{"formula": "Sr3GeS", "sg": "P3m1, no. 156", "case": "(0001) plane strained biaxially by +1%", "xc": "PBEsol", "mean atomic volume [Å³ per atom]": 35}
{"formula": "dhcp Al", "sg": "P63/mmc, no. 194", "xc": "PBEsol", "remark": "without LO-TO splitting", "highest optical phonon frequency at Γ [cm-1]": 323}
{"formula": "ordered In0.5Ga0.5N", "sg": "P3m1, no. 156", "observed": "In0.5Ga0.5N (alloy, wurtzite, P63mc): band gap = 1.75 eV (film, 295 K, optical absorption)", "xc": "GW (G₀W₀@PBE)", "calculated smallest direct gap [eV]": 0.788}
{"formula": "Hf5NbC2N4", "sg": "P-3m1, no. 164", "xc": "LDA (VWN)", "DOS near EF (about ±0.4 eV) [states/eV per atom]": 0.292}